Simulation summary

Formula	Space group	Case	Theory	Cell volume per atom [Å³/atom]	experiment
NbBe<sub>2</sub>	P6<sub>3</sub>/mmc	-	r2SCAN	11.6	-
KSnI3	P4/mbm	-	r²SCAN+rVV10	44.0	-
TlAlTi3O8	R-3m	-	r²SCAN+rVV10	15.2	-
alpha-alumina	-	-	r²SCAN0	8.3	volume 8.47 Å³/atom (diffraction)
CuGaI<sub>4</sub>	I-4	-	r2SCAN	37.8	volume 35.91 Å³/atom (diffraction)
cesium triiodide	Cmcm	-	PBE	64.0	CsI3 (Pnma): volume 47.45 Å³/atom (diffraction)
MoClF<sub>2</sub>	Cc	-	r²SCAN+U	16.9	-
RbOH·4H<sub>2</sub>O	Cmm2	-	r²SCAN+rVV10	8.0	-
Lu<sub>2</sub>ZrWO<sub>8</sub>	I-42m	-	r2SCAN	11.8	-
Na6MnSe4	P63mc	-	r²SCAN+rVV10	24.4	volume 25.35 Å³/atom (diffraction)
CsGaTe<sub>2</sub>	C2	-	PBE	41.6	CsGaTe2 (C2/c): volume 38.40 Å³/atom (diffraction)
GdHTe	P-6m2	-	r2SCAN	20.1	-
TcSBr	F-43m	no spin	r²SCAN+rVV10	21.1	-
CoGeWO<sub>6</sub>	P4<sub>2</sub>nm	-	r²SCAN+U	10.4	-
Ba6Mn2PdTe3O18	P-3m1	-	HSE06	13.9	-
KSmS<sub>2</sub>	R-3m	-	PBE	27.4	volume 26.78 Å³/atom (293 K, diffraction)
FeCrO<sub>2</sub>(OH)<sub>2</sub>	P2<sub>1</sub>	-	r²SCAN+U	8.1	-
Li<sub>8</sub>Sr<sub>2</sub>Ga<sub>9</sub>	R3	-	r2SCAN	18.2	-
TlAlO<sub>3</sub>	Pnma	-	HSE06	10.2	-
Rb<sub>2</sub>TlAlF<sub>6</sub>	F-43m	-	HSE06	17.9	-
SmSF	P4/nmm	-	r2SCAN	17.3	volume 17.29 Å³/atom (diffraction)
Mn<sub>2</sub>Rh<sub>4</sub>AlSi	P4/mmm	-	r2SCAN	13.3	-
silver chromium diselenide	P6<sub>3</sub>mc	-	r2SCAN	21.2	AgCrSe2 (R3m): volume 20.66 Å³/atom (4 K, diffraction)
Na<sub>2</sub>ZnH<sub>4</sub>	I-42d	-	PBE	14.6	-
TlCaI<sub>3</sub>	Cmcm	-	vdW-DF-cx	38.4	-
CsRbF<sub>2</sub>	R-3m	-	r²SCAN+rVV10	24.0	-
YPtGe	Imm2	-	PBEsol	19.0	-
K2Hg(NO3)4	P-421c	no spin	r²SCANh	17.4	-
Ti<sub>2</sub>Rh	I4/mcm	-	PBE	16.6	-
Ba<sub>2</sub>Pt<sub>2</sub>Ge	Fdd2	-	PBE	26.6	-
Ag2LaAlS4	I-42m	-	r2SCAN	21.6	-
Fe<sub>2</sub>Ga<sub>2</sub>S<sub>5</sub>	P6<sub>3</sub>/mmc	-	r²SCAN+rVV10	18.8	-